Simulation summary

AlB3N4 [Cm]; DFT-PBE; volume 7.1 Å³ per atom
zinc blende CdSe [F-43m, no. 216], uniaxial [001] strain of -0.8%; DFT (LDA); volume 27.7 Å³ per atom; vs measured: unstrained CdSe (P63mc): volume = 28.05 Å³/atom (diffraction)
TiPdSi [F-43m, no. 216]; AM05; volume 16.3 Å³ per atom
vacancy-ordered double perovskite Cs₂SnCl₆; DFT-PBEsol; volume 30.8 Å³ per atom; vs measured: volume = 30.97 Å³/atom (diffraction)
TaWSi₄ [Cmmm, no. 65]; DFT-PBEsol; volume 13.9 Å³ per atom
B2 CoAl [Pm-3m, no. 221], +0.8% biaxial strain parallel to (001); DFT-r2SCAN; volume 11.4 Å³ per atom
rock salt PbSe; DFT-PBEsol; volume 28.3 Å³ per atom; vs measured: volume = 28.67 Å³/atom (298 K, diffraction)
ZrTiN [Pmn2₁, no. 31]; DFT-r2SCAN; volume 14.2 Å³ per atom
perovskite KTaO₃, -1.2% biaxial strain parallel to (001); DFT-PBEsol; volume 12.5 Å³ per atom; vs measured: unstrained KTaO3 (Pm-3m): volume = 12.69 Å³/atom (298 K, diffraction)
InAl₂As₃ [Imm2, no. 44]; PET-OMAD-S (machine-learned potential); volume 24.5 Å³ per atom
cristobalite-like BPO₄; MACE-MPA-0+D3(BJ) (machine-learned potential); volume 10.6 Å³ per atom; vs measured: volume = 10.38 Å³/atom (diffraction)
MgHgZnTe₃ [P3m1, no. 156]; DFT-PBEsol; volume 31.9 Å³ per atom
wurtzite ZnS [P63mc], -2% biaxial strain in the (11-20) plane; PET-OMat-S+D3(BJ) (machine-learned potential); volume 19.1 Å³ per atom; vs measured: unstrained ZnS (P63mc): volume = 19.81 Å³/atom (diffraction)
MgZnO2 [R-3m], +4.5% biaxial strain in the (0001) plane; PBE+D3(BJ); volume 10.2 Å³ per atom
YNi₂B₂C [I4/mmm, no. 139], -3% biaxial strain parallel to (001); DFT-PBE; volume 10.5 Å³ per atom
beta-cristobalite SiO₂ [I-42d, no. 122], +0.75% biaxial strain parallel to (001); DFT-r2SCAN; volume 15.2 Å³ per atom; vs measured: unstrained SiO2 (P3121): volume = 12.56 Å³/atom (diffraction)